First-principles data

TiO2(B) (C2/m), under uniaxial strain of -1.5% in the [010] direction by vdW-DF-cx (remark: doubtful) -> reciprocal of the direction-averaged inverse hole effective mass 3.823 m_0 [measured: unstrained TiO2 (anatase, I41/amd): hole mass 0.8 m_e]
Pb4SeTe3 (P4/mmm) by DFT (PBE) -> bulk modulus B0 41 GPa
CrP2O7 (P21) by PBE+U -> formation enthalpy -2.5 eV/atom
BaCaVO4 (I4mm), (100) plane strained biaxially by +3% by DFT (PBEsol) (remark: doubtful) -> E(ε) − E(0) 13.02 meV/atom
SnC (R3m), +0.75% biaxial strain in the (0001) plane by PET-MAD-S 1.6+D3(BJ) (machine-learned potential) -> V/N 16 Å^3/atom
VNbO4 (Pmma), spins alternating (010) planes by PBE+U -> theoretical direct gap Eg,dir 0.362 eV
CaAgGaSb2 (P3m1) by DFT (PBEsol) -> lattice constant a 4.520 Å, lattice constant c 7.363 Å, mass density 5.878 g cm⁻³, average nearest-neighbor distance 2.796 Å, minimum first-shell distance around Ca 3.097 Å, longest center-to-vertex distance in the Ca coordination polyhedron 3.989 Å
Na3AlP2 (C2/c), (001) plane strained biaxially by -1.5% by DFT (PBEsol) (remark: doubtful: it relaxed to a cell whose proportions differ from the given one's by over 8%) -> reciprocal of the direction-averaged inverse hole effective mass 1.471 m_0, E(ε) − E(0) 2.134 meV/atom, half-trace of the in-plane stress tensor (compression negative) -0.825 GPa
HfVN2 (P-6m2), under biaxial strain of +2.4% in the (0001) plane, other dimensions fixed by PET-OMat-S (machine-learned potential) -> E(ε) − E(0) 20.45 meV/atom, half-trace of the in-plane stress tensor (compression negative) 13.16 GPa
Lu2GaAlO6 (Cm) by DFT (PBEsol) -> V/N 12 Å^3/atom
orthorhombic tridymite (SiO2) (C2221), under uniaxial strain of -2.4% in the [100] direction by PBE+D2 -> theoretical direct gap Eg,dir 5.562 eV [measured: unstrained SiO2 (P42/mnm): optical gap 8.75 eV (single crystal, 290 K, optical absorption threshold)]
BiInSe2Te, free-standing 2D crystal by HSE06@PBE -> theoretical bandgap energy 1.3 eV